formula & symmetry & method & remark & result & measured \\
\hline
ordered ZnSe0.75S0.25 & R3m & HSE & - & calculated least direct gap 2.53 eV; calculated band gap with spin-orbit coupling 2.40 eV & - \\
LiBaP & P63/mmc & HSE & - & calculated least direct gap 1.69 eV; calculated band gap with spin-orbit coupling 1.65 eV & - \\
scandium molybdenum nitride (Sc3MoN4) & P2/c & HSE & - & calculated least direct gap 1.45 eV; calculated band gap with spin-orbit coupling 1.26 eV; density 5.49 g/cm³; energy above competing phases -11 meV/atom & - \\
lutetium oxysulfide & P-3m1 & HSE & - & calculated least direct gap 4.27 eV & optical gap 4.48 eV (at an unstated temperature, by diffuse reflectance, on a powder) \\
YTa3N6 & P21/m & r2SCANh & - & calculated least direct gap 1.38 eV; calculated band gap with spin-orbit coupling 1.36 eV; density 10.53 g/cm³; energy above competing phases 57 meV/atom & - \\
cerium iron oxide (Ce2FeO5) & Pnma & HSE & - & calculated least direct gap 0.34 eV; calculated band gap with spin-orbit coupling 0.34 eV & - \\
ordered Cs0.75Rb0.25O2 & I-42m & HSE & - & calculated least direct gap 2.57 eV & - \\
lutetium tungsten oxide (Lu2WO6) & P2/c & HSE & - & calculated least direct gap 4.75 eV; calculated band gap with spin-orbit coupling 4.66 eV & - \\
Cs3PrSb2O6 & P-3m1 & HSE & 4f levels left out & calculated least direct gap 3.96 eV; calculated band gap with spin-orbit coupling 3.90 eV & - \\
BaPb(BO3)2 & R-3 & HSE & - & calculated least direct gap 4.23 eV; density 5.63 g/cm³; energy above competing phases -4 meV/atom & - \\
magnesium gallium tin nitride (MgGa2SnN4) & Pc & r2SCANh & - & calculated least direct gap 2.50 eV; calculated band gap with spin-orbit coupling 2.50 eV; density 5.64 g/cm³; energy above competing phases 14 meV/atom & - \\
LiPbI3 & R-3 & HSE & - & calculated least direct gap 3.61 eV; calculated band gap with spin-orbit coupling 2.65 eV & - \\
Pb4GeTe5 & R-3m & HSE & - & calculated least direct gap 0.97 eV & - \\
sodium zinc fluoride (Na3ZnF6) & P2_1/c & HSE & - & calculated least direct gap 1.31 eV & - \\
monoclinic dysprosium niobate & - & HSE & 4f levels left out & calculated least direct gap 5.38 eV & band gap 4.9 eV (monoclinic fergusonite, powder, 300 K, diffuse reflectance) \\
calcium vanadium oxide (CaVO2) & R-3m & r2SCAN+U & - & calculated least direct gap 2.58 eV & - \\
ordered InAs0.75P0.25 & Pmm2 & r²SCAN & - & calculated least direct gap 0.29 eV & - \\
hafnium tungstate & C2/c & HSE & - & calculated least direct gap 5.12 eV; density 7.86 g/cm³; energy above competing phases 37 meV/atom & - \\
NaAsO2NH & R-3 & HSE & - & calculated least direct gap 5.48 eV & - \\
titanium(IV) carbonate & P2_1/c & r2SCANh & - & calculated least direct gap 3.29 eV; density 2.68 g/cm³; energy above competing phases 39 meV/atom & - \\
CuGaTeS & Cc & r2SCANh & - & calculated least direct gap 1.60 eV; calculated band gap with spin-orbit coupling 1.56 eV; density 5.39 g/cm³; energy above competing phases 41 meV/atom & - \\
Rb4SiS4 & P4_2/nmc & HSE & - & calculated least direct gap 3.85 eV & - \\
calcium orthostannate & Pbam & HSE & - & calculated least direct gap 4.57 eV & band gap 5.05 eV \\
Ag2CdGeSeS3 & Cm & HSE & - & calculated least direct gap 1.42 eV; calculated band gap with spin-orbit coupling 1.40 eV; density 4.97 g/cm³; energy above competing phases 14 meV/atom & - \\
PtS2 & P-3m1 & HSE06+D3 & - & calculated least direct gap 1.42 eV; calculated band gap with spin-orbit coupling 0.78 eV; density 8.42 g/cm³; energy above competing phases -47 meV/atom & band gap 0.95 eV, density 7.66 g/cm³ (298 K) \\
Na4Ge2Se5 & P-1 & r2SCAN+rVV10 & - & calculated least direct gap 2.29 eV & - \\
BaEuZr2O6 & P4/mmm & HSE & - & calculated least direct gap 2.44 eV; density 6.53 g/cm³; energy above competing phases 27 meV/atom & - \\
NaTl(SO4)2 & C2/m & HSE & - & calculated least direct gap 3.84 eV & - \\
ordered NaI0.5Cl0.5 & R-3m & HSE & - & calculated least direct gap 4.22 eV & - \\
RbHfTiN3 & Cmcm & HSE & - & calculated least direct gap 2.01 eV; calculated band gap with spin-orbit coupling 2.01 eV & - \\
magnesium antimonide & P-3m1 & HSE & - & calculated least direct gap 1.82 eV; calculated band gap with spin-orbit coupling 0.49 eV & band gap 0.8 eV \\
zinc thioaluminate & I-4 & r2SCAN+rVV10 & - & calculated least direct gap 3.65 eV & - \\